{"compound": "ordered Mo0.5W0.5Te2", "space_group": "P-6m2", "method": "DFT (LDA)", "hole mass (harmonic mean over directions) [m_e]": 1.264}
{"compound": "Fe4ReY", "space_group": "F-43m", "method": "DFT-r2SCAN", "volume [Å³/atom]": 14}
{"compound": "Sb2InSn", "space_group": "P4/mmm", "system": "-1% biaxial strain in the (001) plane", "method": "DFT-r2SCAN", "strain normal to the (001) plane [%]": 0.295}
{"compound": "Pb3Cd3S2Se4", "space_group": "P3m1", "method": "N12", "mean electron mass [m_e]": 0.33}
{"compound": "NiTaTe5", "space_group": "Cmcm", "method": "DFT (LDA)", "remark": "doubtful", "density of states within about 0.4 eV of the Fermi level [states/eV per atom]": 0.340}
{"compound": "B2NP", "space_group": "Pmma", "method": "PET-MAD-S 1.6+D3(BJ) (machine-learned potential)", "volume [Å³/atom]": 12}
{"compound": "Ca6In2O", "space_group": "Fm-3m", "system": "+1% biaxial strain in the (110) plane", "method": "DFT-r2SCAN", "volume [Å³/atom]": 28}
{"compound": "InZnTm", "space_group": "P63/mmc", "method": "MACE-MPA-0 (machine-learned potential)", "elastic constant C44 [GPa]": 44.66, "Poisson's ratio (Hill average)": 0.204, "longitudinal speed of sound in a polycrystal [km/s]": 3.558, "transverse speed of sound in a polycrystal [km/s]": 2.168, "elastic Debye temperature [K]": 254.6}
{"compound": "SnH3Cl", "space_group": "Cmc21", "method": "TASK", "calculated band gap [eV]": 6.3}
{"compound": "In6NSb5", "space_group": "Pmmm", "method": "PET-OMat-S (machine-learned potential)", "energy of formation [eV/atom]": 0.3}
{"compound": "cubic TiBaO3", "space_group": "Pm-3m", "method": "DFT-PBEsol", "lattice constant a [Å]": 3.972, "density [g/cm³]": 6.179, "mean distance to the nearest neighbour [Å]": 2.151, "shortest distance from Ba to its first shell of neighbours [Å]": 2.809, "longest distance from Ba to its first shell of neighbours [Å]": 2.809, "experiment": "a = 4.035 Å (298 K, diffraction), density = 6 g/cm³ (cubic perovskite)"}
{"compound": "SnSb2Te4", "space_group": "R-3m", "system": "+1.5% uniaxial strain along [1-100]", "method": "r2SCAN+rVV10", "energy relative to the unstrained cell [meV/atom]": 1.268, "uniaxial stress, positive in tension [GPa]": 0.839}